formula & symmetry & method & result & observed \\
\hline
Mn2Mo3O8 & P63mc & DFT (r2SCAN) & lattice constant a 5.782 Å; lattice constant c 10.231 Å & a = 5.801, c = 10.273 Å (298 K, X-ray powder diffraction) \\
monoclinic CsH2PO4 & P2_1/m, no. 11 & HSEsol & lattice constant a 4.871 Å; lattice constant b 6.272 Å; lattice constant c 7.962 Å; cell angle β 109.81 degrees & a = 7.907, b = 6.388, c = 4.888 Å (monoclinic, paraelectric room-temperature phase, 300 K, powder X-ray diffraction, on the paper's own axes) \\
α-quartz GeO2 & P3121 & HSEsol & lattice constant a 4.997 Å; lattice constant c 5.641 Å & a = 4.987, c = 5.652 Å (alpha-quartz type, 300 K, diffraction) \\
Ba3NiTa2O9 & P-3m1, no. 164 & RPBE & lattice constant a 5.857 Å; lattice constant c 7.206 Å & a = 5.755, c = 7.075 Å (1:2 ordered hexagonal perovskite) \\